Simulation summary

Within rev-vdW-DF2, TlHg2AuO4 (P-1) is found to have a mean atomic volume of 17.2 Å^3/atom.
Within PBE, rhombohedral LiOCN (R3m) is found to have a mean atomic volume of 11.4 Å^3/atom.
hexagonal NiBaAs (P63/mmc) was studied in PBEsol, where its mean atomic volume equals 23.0 Å^3/atom.
Within r2SCANh, hexagonal YCsO2 (P63/mmc) is found to have a mean atomic volume of 18.4 Å^3/atom.
PbSnTeSe (R3m) was studied in r2SCAN+rVV10, where its mean atomic volume equals 30.3 Å^3/atom.
Within r²SCAN, LaPtGe (Pnma) (no spin) is found to have a mean atomic volume of 21.8 Å^3/atom.
Within PBE, cubic Al6CoEuLa (F-43m) is found to have a mean atomic volume of 19.5 Å^3/atom.
tetragonal CuTi3 (P4/mmm) was studied in PBE, where its mean atomic volume equals 15.9 Å^3/atom. In the lab, it shows a volume of 15.53 Å³/atom (diffraction).
orthorhombic PdNaCsAs2 (Cmcm) was studied in HSEsol, where its mean atomic volume equals 26.6 Å^3/atom.
Within r²SCAN, SmGa2 (P6/mmm) is found to have a mean atomic volume of 21.8 Å^3/atom. Experimentally, SmGa2 (P6/mmm) has a volume of 21.66 Å³/atom (diffraction).
Within r2SCAN+rVV10, monoclinic Al2AgLiS4 (Pc) is found to have a mean atomic volume of 20.3 Å^3/atom.
Within r2SCAN+U, monoclinic Fe8Si3O16 (Pm) is found to have a mean atomic volume of 10.3 Å^3/atom.
orthorhombic HfCaO3 (Pnma) was studied in r2SCAN+rVV10, where its mean atomic volume equals 11.5 Å^3/atom.
ScNiBN (P4/nmm) was studied in PBE, where its mean atomic volume equals 10.2 Å^3/atom.
Within r2SCAN+rVV10, trigonal UNi2O6 (P312) is found to have a mean atomic volume of 10.5 Å^3/atom.
Within r2SCAN+rVV10, orthorhombic TaO2Cl (Pnma) is found to have a mean atomic volume of 18.0 Å^3/atom.
hexagonal Ni2ZrLuP2 (P63/mmc) was studied in r²SCAN, where its mean atomic volume equals 15.3 Å^3/atom.
trigonal TlNaO (P3m1) was studied in r²SCAN, where its mean atomic volume equals 18.6 Å^3/atom.
Bi2O3 (Pccn) was studied in PBE, where its mean atomic volume equals 20.1 Å^3/atom. Experiment gives it a volume of 17.62 Å³/atom (293 K, diffraction).
Within r²SCAN, CsNO2 (P3121) is found to have a mean atomic volume of 20.1 Å^3/atom.
Within r2SCAN+rVV10, orthorhombic Na3Rb2Cs3Br8 (Pmmm) is found to have a mean atomic volume of 36.2 Å^3/atom.
Within r²SCAN, tetragonal TiBa3S5 (I4/mcm) is found to have a mean atomic volume of 27.9 Å^3/atom. Measurements on it find a volume of 27.40 Å³/atom (diffraction).
Within r2SCAN+D4, HI (C2/c) is found to have a mean atomic volume of 29.3 Å^3/atom. As measured, it has a volume of 28.91 Å³/atom (diffraction).
cubic Bi4Ag3Li9 (P-43m) was studied in r²SCAN, where its mean atomic volume equals 19.4 Å^3/atom.